Nb8Au (#139), +2% isotropic strain within the (001) plane by r2SCAN → strain component in the direction normal to (001) -2.095 %
Pb2CdH6 (#139) by WC → formation enthalpy 0.34 eV per atom
CaMg2Ir (#63) by PET-OMAD-S (machine-learned potential) (remark: without LO-TO splitting) → highest optical phonon frequency at Γ 289 cm^-1
BaTl2Se2O8 (#166) by optB88-vdW (remark: doubtful: it includes the strain energy of another functional's geometry) → formation enthalpy -1.38 eV per atom
La4AsSe2S (#69) by PBEsol → cell volume per atom 26.9 Å³ per atom
Rb2Ag2TiSe4 (#21) by r2SCAN → formation enthalpy -1.09 eV per atom
SrAl2S4 (#97) by LDA → cell volume per atom 22.0 Å³ per atom
ZrAgF6 (#225) by MVS → computed bandgap 0.00 eV
Fe7Pt2Ni5 (P4/mmm) by PBEsol → formation enthalpy -0.06 eV per atom
CrSb3Se6S2 (#12) by vdW-DF2 → magnetic moment 0.16 Bohr magnetons per atom
ThCr2Si2-type BaPd2As2, under 4.5 GPa by r2SCAN → cell volume per atom 20.2 Å³ per atom
Ge2ZrF8 (#12), under uniaxial strain of +0.5% in the [010] direction by HSE06 → computed bandgap 5.56 eV
C4H12F4O2Se2Sn2 (#2) by PBEsol+D3(BJ) → average electron effective mass 1.88 mₑ
PdS2 (#58), +2.4% isotropic strain within the (100) plane by HSE06 → computed bandgap 0.00 eV; vs experiment: unstrained PdS2 (Pbca): band gap = 0.8 eV (powder, upper end of quoted experimental range 0.7-0.8 eV)
Ba2ScBiSn2O9 (#65), keeping the Ba2ScBiPb2O9 lattice by r2SCAN → median photon energy hν for optical transitions 6.263 eV
TaRu5CoAl5 (#119) by PET-OMat-S (machine-learned potential) → lowest q = 0 optical phonon frequency ν_opt (minus sign if imaginary) 113.0 cm^-1